2H-InCuO2 (space group P6_3/mmc) | DFT-r2SCAN | calculated band gap 0.67 eV
Sn2La2O7 (space group Fd-3m) | DFT-PBEsol | calculated band gap 2.83 eV; vs expt.: band gap = 4.5 eV (pyrochlore)
RuBiO3 (space group R3m) | DFT-HSE06 | calculated band gap 0.00 eV
LaLuO3 (space group P3m1) | GW (G0W0 from PBE) (remark: doubtful) | calculated band gap 5.35 eV; vs expt.: LaLuO3 (perovskite, Pnma): optical gap = 5.6 eV
In3Ga2P2As3 (space group R3m), +1% biaxial strain in the (0001) plane | DFT-PBEsol | calculated band gap 0.00 eV
Ga3InAl2N3As3 (space group P31m) | DFT (LDA) | calculated band gap 0.00 eV
NbAlO4 (space group Cmmm), +1.6% (010) biaxial strain | GW (G0W0 from PBE) | calculated band gap 2.89 eV
ordered PbS0.25Se0.75 (space group P4/mmm) | DFT-HSE06 | calculated band gap 0.61 eV
Al2O3 (space group R3m) | HSE06@PBE | calculated band gap 6.00 eV; vs expt.: Al2O3 (α, R-3c): band gap = 8.8 eV (300 K)
ScLuO2Cl2 (space group P4mm) | PBE+D3(BJ) | calculated band gap 3.99 eV
Ni5Pt2IrSi8 (space group Pm), +1.2% (001) biaxial strain | r²SCAN+rVV10 | calculated band gap 0.00 eV
AlGaIn4P6 (space group Cm) | DFT-r2SCAN | calculated band gap 1.50 eV
WTiLiO5 (space group Amm2), -1.5% uniaxial deformation along [001] | DFT-PBE | calculated band gap 0.00 eV
Y5Si3 (space group P6_3/mcm), -1% uniaxial deformation along [0001] | DFT-PBEsol | calculated band gap 0.00 eV; vs expt.: unstrained Y5Si3 (P63/mcm): band gap = 0 eV (a metal, no gap)
ScAlN2 (space group P4/mmm) | RPBE | calculated band gap 0.74 eV
ordered Hf0.5Zr0.5O2 (space group P-4m2) | PBE0 | calculated band gap 6.72 eV
BiSnSbTe4, 2D slab, biaxially strained in plane by -1% | DFT-PBEsol | calculated band gap 0.65 eV
SnTiBa2O6 (space group P4/mmm), P = 4 GPa | LAK | calculated band gap 3.46 eV
AgW2 (space group Cmmm) | DFT-PBE | calculated band gap 0.00 eV
SnSTe (space group P-6m2) | HSEsol | calculated band gap 0.00 eV
Al4In4As7Sb (space group Pm), -0.5% (001) biaxial strain | HSE06@PBE | calculated band gap 0.92 eV
ordered Mo0.25W0.75S2 (space group Imm2), under uniaxial strain of +2.4% in the [001] direction, other dimensions fixed | GFN1-xTB (tight binding) | calculated band gap 1.59 eV; vs expt.: Mo0.25W0.75S2 (alloy, P63/mmc): band gap = 2.27 eV (1 layer, 300 K, scanning tunnelling spectroscopy)
AlGa3In2N6 (space group Cm), +1.5% (001) biaxial strain | HSE06@PBE | calculated band gap 2.10 eV
ordered InSe0.75S0.25 (space group P3m1) | PBEsol0 | calculated band gap 1.70 eV
RuZnSrO4 (space group I4mm) | DFT-PBEsol | calculated band gap 0.00 eV
ZrSi5N8 (space group Pm) | HSE06@PBE | calculated band gap 4.10 eV
Mn3FeNi12 (space group P4/mmm), +4.5% biaxial strain in the (001) plane, other dimensions held | RPBE | calculated band gap 0.00 eV
CdSnO3 (space group Pnma), +2.25% uniaxial strain along [010] | HSE06@PBE | calculated band gap 2.41 eV; vs expt.: unstrained CdSnO3 (Pnma): optical gap = 3.0 eV (at an unstated temperature)
Ta3Ge2Si4 (space group Fmm2), on the lattice of W3Ge2Si4 | DFT-PBEsol | calculated band gap 0.00 eV
GaInScN3 (space group P3m1), +2.25% uniaxial deformation along [1-100] | HSE03 | calculated band gap 1.59 eV
KLiTa2O6 (space group R3) | HSE06@PBE | calculated band gap 4.51 eV
KNaH2Te2 (space group Pm), +3.6% uniaxial strain along [010], other dimensions held | HSE06@PBE | calculated band gap 2.87 eV